DFT results

Q: What does PET-OMat-S (machine-learned potential) give for In<sub>2</sub>GaNSb<sub>2</sub> in Imm2, orthorhombic (remark: doubtful: it relaxed to a cell whose proportions differ from the given one's by over 8%; without LO-TO splitting)?
A: The highest-frequency Γ mode without LO–TO splitting is 500 cm⁻¹.

Q: What does PBE give for HfPtSn in F-43m, cubic (cell parameters taken from TiPtSn)?
A: The frequency of the lowest Γ-point optical mode (negative values denote imaginary frequencies) is 169.7 cm⁻¹, the relative permittivity ε<sub>r</sub> (electronic contribution, averaged over directions) is 15.53, the mean long-wavelength refractive index is 3.941 and the birefringence (n<sub>e</sub> − n<sub>o</sub>) is 0.000.

Task: estimate the PBEsol result for CdZnAsI in R3m (-1% biaxial strain in the (0001) plane) (remark: without LO-TO splitting).
Answer: highest-frequency Γ mode without LO–TO splitting 253 cm⁻¹

Q: What does PBEsol give for Ni<sub>2</sub>ZnO<sub>4</sub> in I4<sub>1</sub>/a, tetragonal?
A: The average volume per atom is 9.7 A^3/atom.

Task: estimate the r2SCAN result for lead zirconate (PbZrO<sub>3</sub>) in Pnma, orthorhombic.
Answer: average volume per atom 14.1 A^3/atom
Measurements on PbZrO3 (Pbam) find a volume of 14.27 Å³/atom (100 K, diffraction).

Q: What does PBEsol give for Ni<sub>4</sub>SiGe<sub>3</sub> in Pm, monoclinic (+2% [001] uniaxial strain, lateral dimensions fixed)?
A: The DOS within ~0.2 eV of E<sub>F</sub> is 0.317 states/eV per atom, the strain energy per atom is 2.971 meV atom⁻¹ and the uniaxial stress (tension positive) is 4.037 GPa.

Task: estimate the PBEsol result for CuZnAs in F-43m (-2% biaxial strain in the (001) plane).
Answer: average volume per atom 16.2 A^3/atom

Q: What does SevenNet-l3i5 (machine-learned potential) give for HgZnSeTe in P3m1, trigonal?
A: The shear modulus (VRH average) is 12.66 GPa, the isotropic Young's modulus in the Voigt–Reuss–Hill (VRH) scheme is 34.21 GPa, the c<sub>11</sub> is 51.62 GPa, the c<sub>12</sub> is 31.64 GPa, the c<sub>13</sub> is 26.34 GPa and the c<sub>33</sub> is 73.96 GPa.